Calculated properties

mBEEF predicts that W4AlGeC2 (P-6m2) has a volume of 13.0 Å³/atom.

SOGGA11 predicts that Hf2PtSi2 (C2/m, monoclinic) has a volume of 17.4 Å³/atom.

PBEsol predicts that rutile-type PdF2 (rutile-type starting structure) has a volume of 13.5 Å³/atom. Experimentally, PdF2 (P42/mnm) has a volume of 13.87 Å³/atom (diffraction).

PBEsol gives Sr2Ag2PSb (P-6m2, hexagonal) (under an applied pressure of 0.5 GPa) a volume of 24.8 Å³/atom.

r2SCAN predicts that TiPdGe (P-6m2, hexagonal) has a volume of 15.4 Å³/atom. As measured, TiPdGe (P-62m) has a volume of 15.52 Å³/atom (293 K, diffraction).

PBEsol gives Hf3FeRh2 (P4/mmm) (+2.4% biaxial strain in the (001) plane) a volume of 16.3 Å³/atom.

r2SCAN+rVV10 predicts that C12H11Cl3CoN6 (P-1, triclinic) has a volume of 11.5 Å³/atom. In the lab, it shows a volume of 11.87 Å³/atom (100 K, diffraction).

rVV10 predicts that C4H12F4O2S2Sn2 (P-1, triclinic) (under an applied pressure of 6 GPa) has a volume of 9.3 Å³/atom. Measurements on C4H12F4O2S2Sn2 (P-1) at ambient pressure find a volume of 11.90 Å³/atom (100 K, diffraction).